Simulation summary

Ca6GaN2Si (Fm-3m) by r2SCAN => rigidity modulus 48 GPa, Young's modulus 113 GPa
BeMgN4Si2 (I-4) by PBE => rigidity modulus 123 GPa, Young's modulus 305 GPa
AgTeTl (P213) by r2SCAN+rVV10 => rigidity modulus 4.4 GPa, Young's modulus 12.7 GPa
titanium orthosilicate (TiSiO4) (F-43m) by r2SCAN => rigidity modulus 28 GPa, Young's modulus 77 GPa
LaSi4Y (I-4m2) by r2SCAN => rigidity modulus 33 GPa, Young's modulus 87 GPa
CCrHf2N2 (C2/m) by r2SCAN => rigidity modulus 182 GPa, Young's modulus 439 GPa
In2TiV (P4/mmm) by r2SCAN => rigidity modulus 47 GPa, Young's modulus 121 GPa
F6LaNaTl2 (C2/c) by r2SCAN+rVV10 => rigidity modulus 13 GPa, Young's modulus 34 GPa
Mo2Si3Zr3 (P63/mcm), NM calculation by PBE => rigidity modulus 81 GPa, Young's modulus 208 GPa
InLaZn (P63mc) by r2SCAN => rigidity modulus 41 GPa, Young's modulus 101 GPa
tetragonal CoRh2Sb by r2SCAN => rigidity modulus 84 GPa, Young's modulus 221 GPa
KSrGa2Sn2 (P63/mmc) by r2SCAN => rigidity modulus 24 GPa, Young's modulus 57 GPa
W2Ni2BeB (Pmn21) by r2SCAN => rigidity modulus 175.6 GPa, Young's modulus 439 GPa
HgPbSr (P3m1) by r2SCAN => rigidity modulus 15 GPa, Young's modulus 40 GPa
B2 nickel monoaluminide by r2SCAN => rigidity modulus 84 GPa, Young's modulus 219 GPa [expt.: shear modulus = 76 GPa, Young's modulus = 190 GPa]
Be6Fe2O9 (Cm) by r2SCAN+U => rigidity modulus 63 GPa, Young's modulus 170 GPa
CoMn2NiO6 (R3) by r2SCAN+U => rigidity modulus 97 GPa, Young's modulus 251 GPa
K2Nb4O17Rb2V2 (P-3m1) by r2SCAN+rVV10 => rigidity modulus 52 GPa, Young's modulus 125 GPa
NaAlF4 (Cmcm) by r2SCAN => rigidity modulus 45 GPa, Young's modulus 112 GPa
YCo2Si2 (I4/mmm) by r2SCAN => rigidity modulus 109 GPa
HfZrO2 (P-6) by r2SCAN => rigidity modulus 133 GPa, Young's modulus 331 GPa
CdH6IrLi (F-43m) by r2SCAN => rigidity modulus 30.6 GPa, Young's modulus 79 GPa
CuLaPd2 (Cmcm) by PBE => rigidity modulus 23.9 GPa, Young's modulus 66 GPa
CsMoNO2 (Pbcm) by r2SCAN => rigidity modulus 12 GPa, Young's modulus 30 GPa